DFT results

Zn3S2Te [Cc], S-site P (site 1 of 2), 1 in 12; r2SCAN+rVV10 (remark: doubtful: the moment doesn't fit the electron count, so bands are partly filled on this k-mesh); net spin moment of the cell: 0.785 μB; largest spin moment on one atom: 0.117 μB
Ca2IrNiO6 [C2/m], Ru substituting for Ir, 1 in 4; PBEsol; density of states within about 0.4 eV of the Fermi level: 0.547 states/eV per atom; spin polarisation near the Fermi level: -18.31 %; net spin moment of the cell: 4.919 μB; largest spin moment on one atom: 1.208 μB
SnCu2MgSe4(010) surface [Pmn2_1], 14.0 Å film; optB88-vdW; theoretical band gap: 0.00 eV
SnCd2GeP2As2 [C2]; TASK; theoretical band gap: 1.02 eV
Nb9Mo7 [Pm-3m], Sn substituting for Nb (next to 7 Mo and 1 Nb), 1 in 18; PBEsol; substitution energy: 0.76 eV
ZnCd5S2Te4 [Pm], neutral S-site vacancy (site 2 of 2), 24-atom cell; r²SCAN; theoretical widest gap near the Fermi level: 1.147 eV; theoretical gap between filled and empty levels: 1.147 eV
AuPd5(100) surface [C2/m], 11.3 Å film; r2SCAN+SOC; theoretical band gap: 0.00 eV
Ag2LaCa2Ge2, (11-20) thin film, about 11 Å thick (on the ordered crystal's own axes); mBEEF; density of states within about 0.2 eV of the Fermi level: 0.444 states/eV per atom
GeS [P6_3mc], ultrathin sheet, 1 layer; rev-vdW-DF2 (remark: doubtful); ionization energy: 6.73 eV; vs measured: GeS (orthorhombic (GeS-type, Pnma)): ionisation energy = 5.7 eV (photoemission)
Ag2Au [Immm], Au-site Pd, 1 in 9; HSE06; substitution energy: -0.37 eV
V6GeSb [Pm-3]; LDA; density of states within about 0.4 eV of the Fermi level: 1.203 states/eV per atom
Pd5Se2(001) surface [C2/c], 13.6 Å film; HSE06; density of states within about 0.2 eV of the Fermi level: 0.385 states/eV per atom